DFT results

Q: What does PBEsol give for RbCuC2 [P4/mmm]?
A: The mean atomic volume is 24 Å³ per atom.
In the lab, it shows a volume of 24.47 Å³/atom (diffraction).

Q: What does PBEsol give for the Fe-Au-Cu compound FeAu$_9$Cu$_2$ [#123]?
A: The mean atomic volume is 16 Å³ per atom.

Task: estimate the LDA result for Sr2PtGe [R3m].
Answer: mean atomic volume 31 Å³ per atom

Task: estimate the MACE-MPA-0 (machine-learned potential) result for barium borophosphate [#154].
Answer: mean atomic volume 13 Å³ per atom
In experiments on BaBPO5 (P3221), the volume is 12.75 Å³/atom (diffraction).